formula & space group & case & functional & remark & result & experiment \\
\hline
ordered Hf0.5Zr0.5SSe & Pm, no. 6 & point defect S_Se^{0} (next to 2 Hf and 1 Zr), relative to the pure elements, supercell of 24 atoms & PBE+D3(BJ) & - & defect formation enthalpy ΔHf -0.52 eV & - \\
B2CS & - & sheet & LDA & doubtful & E_vac − E_CBM 3.44 eV & - \\
CsCl-type CsBr & Pm-3m, no. 221 & - & HSE06@PBE & - & calculated E_gap 5.74 eV & band gap = 7.3 eV \\
KLaO2 & R-3m & Ba substituting for La, 1 in 7 & PBE & - & total spin moment ms of the cell 1 Bohr magnetons; highest spin magnetic moment among all atomic sites 0.096 Bohr magnetons & - \\
SiSn & Cm & (010) surface, 8.4 Å film, hydrogen-capped & PBEsol & - & calculated E_gap 0.92 eV & - \\
ordered Ga0.5Al0.5As0.25P0.75 & Fmm2, no. 42 & - & SevenNet-0 (machine-learned potential) & - & atomic volume 21.5 Å³/atom & - \\
Hf2Ti2CN3 & R3m, no. 160 & point defect Vac_Hf^{0} (next to 6 N), relative to the pure elements, supercell of 32 atoms & PET-OMat-S (machine-learned potential) & - & defect formation enthalpy ΔHf 3.15 eV & - \\
AsP & - & isolated sheet & r²SCAN+rVV10 & - & ionisation energy 4.72 eV & - \\